DFT-r2SCAN gives Sr2CaV2O7 in I4/mmm a net magnetic moment μ of 0.0 Bohr magnetons per atom.
LAK gives CrMnPGe in #8 (uniaxially strained by -3% along [100], zero transverse strain) (remark: doubtful) a net magnetic moment μ of 0.0 Bohr magnetons per atom.
WC predicts that WMoCo₂Al₄ in #25 (remark: not the ground state) has a net magnetic moment μ of 0.1 Bohr magnetons per atom.
PBE+U gives Ag₄Cu₃FeF₁₂ in #2 a net magnetic moment μ of 0.1 Bohr magnetons per atom.
DFT-PBEsol predicts that gadolinium tantalate (GdTaO₄) in #13 ((100)-plane biaxial strain: +4.5%) has a net magnetic moment μ of 1.2 Bohr magnetons per atom. In the lab, unstrained GdTaO4 (C2/c) shows a saturation moment per atom of 1.147 μB (powder, saturating magnetisation at 2 K and 9 T).
DFT-PBE predicts that Hf2TiVO8 in Pm has a net magnetic moment μ of 0.1 Bohr magnetons per atom.
DFT-r2SCAN gives Cu2CoSn in Fm-3m (at 2 GPa) (remark: doubtful: the run may have ended in a false, metastable or unconverged electronic or spin state) a net magnetic moment μ of 0.4 Bohr magnetons per atom.
DFT-PBE gives MnP-type FeP in Pnma (+2.25% shear strain between [010] and [001]) a net magnetic moment μ of 0.0 Bohr magnetons per atom.
LDA (VWN) gives Co₂CCl₂ in #164 a net magnetic moment μ of 0.3 Bohr magnetons per atom.
PBE+U gives ScNi₂F₈ in #121 a net magnetic moment μ of 0.5 Bohr magnetons per atom.
PW91 predicts that FeCoPdNi in #47 has a net magnetic moment μ of 1.4 Bohr magnetons per atom. Experimentally, Fe0.25Co0.25Ni0.25Pd0.25 (alloy, Fm-3m) has a saturation moment per atom of 1.478 μB (magnetization isotherm at 50 K).
DFT-PBE gives VFe₂P₂ in #57 a net magnetic moment μ of 0.3 Bohr magnetons per atom.
RPBE predicts that Mn2P2O7 in P21/c (-1.6% biaxial strain in the (001) plane) (remark: not the ground state) has a net magnetic moment μ of 0.9 Bohr magnetons per atom.
DFT-PBEsol gives Fe2Co3 in I4/mmm a net magnetic moment μ of 2.1 Bohr magnetons per atom.
SCAN gives manganese(II) telluride (MnTe) in #194 (remark: not the ground state; doubtful: it relaxed to a cell whose proportions differ from the given one's by over 8%) a net magnetic moment μ of 2.5 Bohr magnetons per atom.
PBE+U predicts that BaAgMnF6 in Cc has a net magnetic moment μ of 0.4 Bohr magnetons per atom.
RPBE predicts that Sr2TiRuO6 in P4/mmm (remark: doubtful) has a net magnetic moment μ of 0.0 Bohr magnetons per atom.
DFT-r2SCAN gives Pb₂FeNbO₆ in #123 ((001)-plane biaxial strain: -0.8%) a net magnetic moment μ of 0.5 Bohr magnetons per atom.
DFT-PBE gives CrNi4Tl in P3m1 a net magnetic moment μ of 0.0 Bohr magnetons per atom.
WC gives B2 FeCo in #221 a net magnetic moment μ of 2.3 Bohr magnetons per atom. Experimentally, it has a saturation moment per atom of 2.4 μB (nearly complete atomic order).
DFT-PBEsol predicts that Fe₃NiSi in #198 ((001)-plane biaxial strain: +2.4%) has a net magnetic moment μ of 1.3 Bohr magnetons per atom.
DFT-r2SCAN predicts that D022 VPd₃ has a net magnetic moment μ of 0.3 Bohr magnetons per atom.
DFT (LDA) predicts that L10 NiFe in #123 (15 GPa) has a net magnetic moment μ of 1.4 Bohr magnetons per atom. Experiment gives Fe0.5Ni0.5 (alloy, Fm-3m) at ambient pressure a saturation moment per atom of 1.56 μB (single crystal, 300 K, disordered, volume magnetization).
revPBE gives Ba2MnFeO6 in P4/mmm (-2.4% uniaxial strain along [100]) a net magnetic moment μ of 0.7 Bohr magnetons per atom.